Compound	Symmetry	System	Method	Remark	Computed band gap [eV]	measured
ZnAl₂SiN₄	I-42m	-	DFT-HSE06	-	4.53	-
Pr₃Si₂S₈Br	C2/c	-	DFT-r2SCAN	4f levels left out	3.12	-
Cu₂ZnSiSe₄ (copper zinc silicon selenide)	Pmn2₁	-	DFT-r2SCAN	-	0.92	band gap = 2.2 eV (orthorhombic, wurtzite-derived)
A15 Mo₃Ir	-	-	DFT-r2SCAN	-	0.00	band gap = 0 eV (a metal, no gap)
CsHgTe	C2/m	-	DFT-HSE06	-	1.97	-
Mg3Ga2Se6	R3	-	DFT-HSE06	-	2.35	-
NaBS₂ (sodium metathioborate)	R-3c	-	DFT-HSE06	-	3.48	-
Ba₂GeSi₃O₁₀	P2₁	-	DFT-HSE06	-	6.15	-
K₁₆PbSi₇Se₈S₁₆	Cm	-	DFT-HSE06	-	2.27	-
TlSeS₂	P1	-	DFT-HSE06	-	1.46	-
Y₂Zn₂Te	P-6m2	-	DFT-r2SCAN	-	0.00	-
SrZr3N4	Pm-3m	-	r²SCAN+rVV10	-	0.00	-
Sr₂FeNbO₆ (strontium iron niobate)	I4/m	-	r²SCAN+U	-	2.62	Sr2FeNbO6 (cubic double perovskite, Fm-3m): band gap = 2.06 eV
Ca2GeO4	Pnma	-	DFT-HSE06	-	5.50	-
Cd₄ZnO₅	I4/m	-	DFT-HSE06	-	1.06	Cd0.8Zn0.2O (alloy, Fm-3m): optical gap = 2.52 eV (film, Optical gap)
MgS2O7	P212121	-	DFT-HSE06	-	7.69	-
Ba₃AlSb₃	Cmce	-	DD-r²SCANH with spin-orbit coupling	-	1.02	-
Ca₁₆Zr₁₅WO₄₈	P-1	-	r²SCAN0	-	2.82	-
KSbP₂S₆	P2₁	-	DFT-HSE06	-	3.17	band gap = 2.9 eV (powder, 295 K, UV-vis diffuse reflectance)
Be₁₆Si₁₆BiAs₁₅P₁₆	P1	start: r²SCAN	GW (G₀W₀@r²SCAN)	-	1.81	-
SmAgZnP₂	P3m1	-	DFT-HSE06	4f levels left out	0.80	-
Pb₁₅VS₄₈	P1	-	r²SCAN+rVV10	-	0.17	-
Y₂O₃ (yttrium sesquioxide)	R-3c	-	DFT-r2SCAN	-	5.06	Y2O3 (Ia-3): band gap = 5.6 eV (approximate value)
Cu₂InBSe₄	I-4	-	an optimally tuned hybrid with spin-orbit coupling	-	1.80	-